Calculated properties

MnP-type iridium monosilicide(001) slab (Pnma, #62), 6.3 Å film; DFT (PBE); work function φ 4.95 eV; vs experiment: IrSi (Pnma): work function = 5.08 eV (photoemission in UHV)
NaLaHfZrO₆ (Cm, #8); DFT (r2SCAN); cell volume per atom 13.3 Å^3/atom
trigonal tellurium, neutral F at an interstitial site, 27-atom cell, from the pure elements; DFT (r2SCAN) (remark: doubtful: it includes the strain energy of another functional's geometry); formation energy -1.49 eV
wurtzite cadmium sulfide; hybrid DFT (HSE06); computed smallest direct gap 2.147 eV; vs experiment: band gap = 2.4 eV (greenockite)
Sn₂CSi(11-20) slab (P3m1, #156), 7.8 Å film; DFT (PBE); average nearest-neighbor distance 2.269 Å; film thickness (nucleus to nucleus) 7.251 Å; shortest interatomic contact 2.102 Å
LaI3 (R-3); DFT (LDA); cell volume per atom 44.7 Å^3/atom
Al₃BP₄(010) slab (Cm, #8), 3.7 Å film; PBE+D3(BJ); ionization potential (IP) 5.61 eV
orthorhombic lanthanum cuprate, N-for-O substitution (6-fold site), 6.25% N; DFT (PBE); DOS within ~0.4 eV of EF 0.224 states/eV per atom
BiSbTe3, neutral Bi vacancy in a sheet, 20-atom cell; PW91 (remark: doubtful); work function φ 5.14 eV
ordered Hf₀.₅Zr₀.₅O₂(001) slab (P2₁, #4), 5.2 Å film; PBE0@PBE; ionization potential (IP) 6.17 eV
ordered Ga₀.₅Al₀.₅(100) slab (Aem2, #39), 13.7 Å film; r²SCAN+D3(BJ); work function φ 4.31 eV
HfVO₄(001) slab (P2₁/c, #14), 5.1 Å film; DFT (PBEsol); ionization potential (IP) 4.52 eV
LaBiS₃(11-20) slab (P3m1, #156), 4.6 Å film; LAK (remark: doubtful: it includes the strain energy of another functional's geometry); E_surf 0.36 J/m^2
zinc-blende GaP (F-43m); MACE-MPA-0 (machine-learned potential); incompressibility 80 GPa; vs experiment: bulk modulus = 89 GPa (cubic)
Ag₂CuIn(11-20) slab (P3m1, #156), 7.4 Å film; DFT (PBEsol); work function φ 4.23 eV
fcc palladium(110) slab, 12.5 Å film; DFT (PBE); average nearest-neighbor distance 2.737 Å; film thickness (nucleus to nucleus) 10.98 Å; shortest interatomic contact 2.710 Å
α-silicon nitride (P31c, #159), neutral Si vacancy (site 2 of 2), 28-atom cell; DFT (PBEsol); net spin magnetization integrated over the cell 3.999 μB
CoNiCu(100) slab (C2/m, #12), 12.2 Å film; DFT (LDA) (remark: doubtful: it includes the strain energy of another functional's geometry); E_surf 2.85 J/m^2
rock-salt MgS (Fm-3m), neutral Mg interstitial, 54-atom cell; PBE+D3; computed width of the largest electronic gap close to EF 2.555 eV; computed highest occupied to lowest unoccupied eigenvalue gap 0.000 eV
FeWCoNi (Cmme, #67); DFT (LDA) (remark: doubtful: it includes the strain energy of another functional's geometry); ΔE_mix vs. Pmmm W₂CoNi and Pmmm Fe₂CoNi -119.0 meV per atom
ordered Mg₀.₂₅Zn₀.₇₅O(11-20) slab (R-3m, #166), 4.6 Å film; DFT (r2SCAN); work function φ 4.84 eV
SnSi5 (Amm2); PET-MAD-S 1.6 (machine-learned potential); cell volume per atom 22.3 Å^3/atom
TiSiO4 (C2); DFT (PBE); mean nearest-neighbour (NN) distance of titanium for a coordination number of 4 1.813 Å
β-tin nitride(0001) slab, 6.9 Å film; PBE+D3(BJ); ionization potential (IP) 5.63 eV; vs experiment: Sn3N4 (Fd-3m): ionisation energy = 5.9 eV (film)
zirconium diarsenide (ZrAs₂) (Pnma, #62), (010) face, 5.5 Å film; DFT (LDA); E_surf 1.56 J/m^2
Co₂SbAsSe₂ (P2₁, #4); DFT (PBEsol) (remark: doubtful); effective mass of electrons 2.25 m_0
MoN (P63/mmc), Sn substituting for Mo (site 2 of 2), 25% Sn; DFT (PBEsol); DOS within ~0.4 eV of EF 0.305 states/eV per atom
Mg₃ZnHg₂O₆ (C2, #5); hybrid DFT (HSE06); computed band gap 1.76 eV
ordered YSc₀.₅Ga₀.₅AlN₃ (C2, #5); PET-OMat-S (machine-learned potential); maximum zone-centre phonon frequency ω_max of the modelled cell 664.4 1/cm
ordered Cd₀.₅Hg₀.₅Te (R3m, #160); PET-MAD-S 1.6 (machine-learned potential); cell volume per atom 35.3 Å^3/atom
FeCo₂Ni (P4/mmm, #123); EAM (force field); G_VRH 57.16 GPa; VRH-averaged elastic modulus E 153.4 GPa; elastic stiffness constant C11 192.1 GPa; elastic stiffness constant C12 145.0 GPa; elastic stiffness constant C13 146.8 GPa; elastic stiffness constant C33 190.2 GPa
Ga₃NSb₂(100) slab (I-4m2, #119), 5.8 Å film; DFT (PBEsol); E_surf 0.42 J/m^2